Computed values

Ti3Co3Ge2Si (P-6), at 12 GPa by r²SCAN -> density of states within about 0.2 eV of the Fermi energy 0.641 states/eV per atom
Al2B2N3Sb (P3m1), at 5 GPa by r²SCAN -> density of states within about 0.2 eV of the Fermi energy 0.175 states/eV per atom
copper gallium diselenide (CuGaSe2) (P4/mmm), +3% uniaxial strain along [001] by r²SCAN -> density of states within about 0.2 eV of the Fermi energy 0.405 states/eV per atom, average Fermi velocity 7.245 10⁵ m/s
Pb2CGe (P3m1) by PBE+D3(BJ) -> density of states within about 0.2 eV of the Fermi energy 0.307 states/eV per atom
copper gallium sulfide (CuGaS2) (P3m1) by WC (remark: doubtful) -> density of states within about 0.2 eV of the Fermi energy 0.084 states/eV per atom
InGa2P2Bi (P3m1) by GGA-PBEsol -> density of states within about 0.2 eV of the Fermi energy 0.093 states/eV per atom
zirconium diselenide (ZrSe2) (P-3m1), at 2 GPa by GGA-PBE (remark: doubtful) -> density of states within about 0.2 eV of the Fermi energy 0.097 states/eV per atom
TiVGeSi3 (C2) by RPBE -> density of states within about 0.2 eV of the Fermi energy 0.344 states/eV per atom
TiSSe, two-dimensional crystal by r²SCAN -> density of states within about 0.2 eV of the Fermi energy 0.158 states/eV per atom
B2 MgAu (Pm-3m) by GGA-PBEsol -> density of states within about 0.2 eV of the Fermi energy 0.282 states/eV per atom, average Fermi velocity 13.43 10⁵ m/s
Pb2NbWO6 (P4/mmm), at 8 GPa by GGA-PBE -> density of states within about 0.2 eV of the Fermi energy 0.351 states/eV per atom
ZrW2MoN4 (P3m1), +2% uniaxial strain along [11-20] by LAK -> density of states within about 0.2 eV of the Fermi energy 0.362 states/eV per atom
Pt2In3Ga (P-4m2), at 1.5 GPa by GGA-PBEsol -> density of states within about 0.2 eV of the Fermi energy 0.385 states/eV per atom
B2 iron rhodium (Pm-3m) by GGA-PBEsol -> density of states within about 0.2 eV of the Fermi energy 1.022 states/eV per atom, average Fermi velocity 3.065 10⁵ m/s, spin polarisation near the Fermi level -74.95 %, G_VRH 86.36 GPa, Hill Young's modulus E_H 230.1 GPa, c11 294.3 GPa [experiment: Young's modulus 170 GPa (measured Young's modulus)]
TaNbCr4 (F-43m), +2% biaxial strain in the (001) plane by GGA-PBEsol -> density of states within about 0.2 eV of the Fermi energy 1.006 states/eV per atom, E_strained − E_unstrained 8.711 meV per atom, average in-plane stress (σ_xx + σ_yy)/2 (tensile > 0) 5.058 GPa
L12 TaCo3 by GGA-PBE -> density of states within about 0.2 eV of the Fermi energy 1.002 states/eV per atom, average Fermi velocity 2.495 10⁵ m/s, G_VRH 138.1 GPa, Hill Young's modulus E_H 349.3 GPa, c11 377.3 GPa, c12 182.7 GPa
Sb2RuFeO6 (C2/m), at 5 GPa by GGA-PBEsol -> density of states within about 0.2 eV of the Fermi energy 0.715 states/eV per atom, spin polarisation near the Fermi level -29.90 %
niobium ditelluride (NbTe2), two-dimensional crystal by GGA-PBE -> density of states within about 0.2 eV of the Fermi energy 1.031 states/eV per atom
MnCoNi6 (R-3m) by GGA-PBEsol -> density of states within about 0.2 eV of the Fermi energy 1.348 states/eV per atom, highest spin magnetic moment among all atomic sites 3.118 μ_B
AgCd (Pm-3m) by PBE+D3 -> density of states within about 0.2 eV of the Fermi energy 0.252 states/eV per atom, average Fermi velocity 15.63 10⁵ m/s
D022 vanadium trialuminide (I4/mmm), +1.2% biaxial strain in the (001) plane by GGA-PBEsol -> density of states within about 0.2 eV of the Fermi energy 0.258 states/eV per atom, average Fermi velocity 1.949 10⁵ m/s, E_strained − E_unstrained 3.934 meV per atom, average in-plane stress (σ_xx + σ_yy)/2 (tensile > 0) 3.606 GPa
V4C2AsCl (P-6m2) by GGA-PBEsol -> density of states within about 0.2 eV of the Fermi energy 0.845 states/eV per atom
AgCuAl2 (Imm2), on the lattice of NiCuAl2 by GGA-PBE -> density of states within about 0.2 eV of the Fermi energy 0.223 states/eV per atom, average Fermi velocity 8.499 10⁵ m/s, intraband plasma frequency ω_p (isotropic average) 6.311 eV, direction-averaged ρλ 13.31 10⁻¹⁶ Ω m²
LuAg2NiO4 (C2/m) by GGA-PBE -> density of states within about 0.2 eV of the Fermi energy 0.207 states/eV per atom, spin polarisation near the Fermi level 89.42 %, highest spin magnetic moment among all atomic sites 0.749 μ_B
PdNi (R-3m), started as R-3m by r²SCAN -> density of states within about 0.2 eV of the Fermi energy 1.138 states/eV per atom, average Fermi velocity 3.260 10⁵ m/s, spin polarisation near the Fermi level -70.51 %, highest spin magnetic moment among all atomic sites 0.967 μ_B
HfTi2Si2 (I4/mmm), +2.4% biaxial strain in the (110) plane, other dimensions held by GGA-PBEsol -> density of states within about 0.2 eV of the Fermi energy 0.714 states/eV per atom
La6CdInC2 (P4/mmm), +2.4% biaxial strain in the (110) plane by GGA-PBEsol -> density of states within about 0.2 eV of the Fermi energy 1.004 states/eV per atom, E_strained − E_unstrained 9.818 meV per atom, average in-plane stress (σ_xx + σ_yy)/2 (tensile > 0) 2.416 GPa
Fe3CoB4 (Pm), -2% uniaxial strain along [001] by GGA-PBEsol -> density of states within about 0.2 eV of the Fermi energy 0.764 states/eV per atom, spin polarisation near the Fermi level -78.66 %, highest spin magnetic moment among all atomic sites 1.128 μ_B, E_strained − E_unstrained 2.382 meV per atom, longitudinal stress in uniaxial tension (+) or compression (−) -4.503 GPa
TaSe2 (P63/mmc) by vdW-DF-C09 -> density of states within about 0.2 eV of the Fermi energy 0.838 states/eV per atom
Lu2TiCoO6 (Fm-3m) by GGA-PBEsol -> density of states within about 0.2 eV of the Fermi energy 0.240 states/eV per atom, spin polarisation near the Fermi level 81.58 %, highest spin magnetic moment among all atomic sites 0.769 μ_B
RuPb2 (P42/mnm) by LDA (VWN) (remark: doubtful) -> density of states within about 0.2 eV of the Fermi energy 0.373 states/eV per atom
In4P3Cl3 (P-1), +2% biaxial strain in the (001) plane, other dimensions held by optB88-vdW -> density of states within about 0.2 eV of the Fermi energy 0.409 states/eV per atom, E_strained − E_unstrained 5.031 meV per atom, average in-plane stress (σ_xx + σ_yy)/2 (tensile > 0) 1.411 GPa